Simulation summary

Q: What does DFT (r2SCAN) give for rutile WO2 [P42/mnm]?
A: The average DOS within approximately ±0.2 eV of the Fermi level is 0.230 states/eV per atom.

Q: What does PET-OMat-S (machine-learned potential) give for HfMoNbN3 [Imm2]?
A: The V/N is 11.1 Å3/atom.

Q: What does DFT (LDA) give for HfTa2NbC4 [Cm] (-0.75% biaxial strain in the (001) plane)?
A: The V/N is 10.9 Å3/atom.

Task: estimate the DFT (r2SCAN) result for C40 tantalum disilicide [P6422].
Answer: V/N 14.4 Å3/atom
When TaSi2 (P6422) is measured, the volume is 14.47 Å³/atom (diffraction).

Task: estimate the PET-OMat-S (machine-learned potential) result for MnNi2Si [Pm-3m] (remark: not the ground state).
Answer: V/N 11.7 Å3/atom

Task: estimate the WC result for Ta4Ti2C3N3 [P-62m].
Answer: average DOS within approximately ±0.4 eV of the Fermi level 0.686 states/eV per atom

Task: estimate the RPBE result for Heusler TiNi2Al.
Answer: E_f -0.61 eV/atom

Q: What does r2SCAN+D4 give for rhombohedral BiAlO3 [R3c]?
A: The hole eff. mass (directional harmonic avg.) is 1.664 m_0.

Task: estimate the MACE-MPA-0 (machine-learned potential) result for GaAl3P3As [R3m] (-1.2% uniaxial strain along [0001]).
Answer: V/N 21.2 Å3/atom

Q: What does vdW-DF-cx give for GeBi4Te7 [P-3m1] ((0001) in-plane biaxial strain of +1%)?
A: The V/N is 33.6 Å3/atom.

Task: estimate the HSE06@PBE result for CdZnSe2 [P3m1] (keeping the CdZnS2 lattice).
Answer: computed lowest direct bandgap 1.915 eV
Experimentally, unstrained CdZnSe2 (alloy, F-43m) has a band gap of 2.1 eV (experimental value quoted from Adachi's 2009 compilation).

Task: estimate the DFT (LDA) result for NiAs-type TiSb [P63/mmc].
Answer: V/N 21.0 Å3/atom
In experiments on it, the volume is 22.91 Å³/atom (diffraction).